{"formula": "ferric titanate (Fe2TiO5)", "sg": "Cmcm, No. 63", "lab value": "density 4.39 g/cm³ (pseudobrookite, mineral specific gravity)", "xc": "r²SCAN+U", "density [g/cm³]": 4.34, "energy above competing phases [meV/atom]": 28}
{"formula": "AlNd2Ni2", "sg": "Immm, No. 71", "case": "(013) facet, spin-unpolarized", "xc": "r²SCAN", "surface energy [J/m2]": 1.20}
{"formula": "CuMn3PbPd5", "sg": "C2/m, No. 12", "xc": "r²SCAN", "density [g/cm³]": 10.43, "energy above competing phases [meV/atom]": 39, "cohesive energy [eV/atom]": 4.07, "states at Fermi level [per eV per atom]": 0.24}
{"formula": "Na2HgSe2", "sg": "C2/m", "case": "(11-1) surface", "xc": "r²SCAN+rVV10", "surface energy [J/m2]": 0.34}
{"formula": "CsNi20Sn4Te8", "sg": "Cmmm, No. 65", "xc": "r²SCAN+rVV10", "volume [Å³/atom]": 20.6}
{"formula": "AsBi3Se3", "sg": "P2_1/m, No. 11", "xc": "HSE06", "remark": "without spin-orbit coupling", "calculated band gap [eV]": 0.68}
{"formula": "silver tantalate (AgTaO3)", "sg": "Pnn2, No. 34", "lab value": "AgTaO3 (R3c): volume 12.10 Å³/atom (diffraction)", "xc": "r²SCAN", "volume [Å³/atom]": 13.8}
{"formula": "Ge3K2S12Sc10Y2", "sg": "C2/m, No. 12", "xc": "r²SCAN", "calculated band gap [eV]": 0.00}